{"compound": "C1b MgAgAs", "method": "HSE06", "energy of formation [eV per atom]": -0.41}
{"compound": "chromic anhydride", "space_group": "R3, rhombohedral", "method": "r²SCAN+rVV10", "volume [Å³ per atom]": 15.0, "expt.": "CrO3 (Ama2): volume = 14.71 Å³/atom (diffraction)"}
{"compound": "bismuth cuprate", "space_group": "I422, tetragonal", "method": "r²SCAN+rVV10", "net moment [μB per atom]": 0.00}
{"compound": "SrRuN₂", "space_group": "P4/mmm, tetragonal", "method": "r2SCAN", "energy of formation [eV per atom]": -0.42}
{"compound": "Fe₃CrO₆", "space_group": "Pc, monoclinic", "system": "transition: Néel", "method": "PBE force theorem", "Curie-Weiss temperature by the force theorem [K]": -1664, "magnon bandwidth by the force theorem [meV]": 235, "magnon speed by the force theorem [km/s]": 55.6}
{"compound": "PaO₂Cl", "space_group": "Cmcm, orthorhombic", "method": "DD-r²SCANH with spin-orbit coupling", "excess of the least direct gap over the band gap by DD-r2SCANH [eV]": 0.19}
{"compound": "NaPt2AlO6", "space_group": "P63/mcm", "method": "r2SCAN", "density [g/cm³]": 6.56, "energy above competing phases [meV/atom]": 24, "cohesive energy [eV/atom]": 4.79}
{"compound": "Ba₂BiInSe₅", "space_group": "Cmc2₁, orthorhombic", "method": "HSE06", "theoretical least direct gap [eV]": 2.10}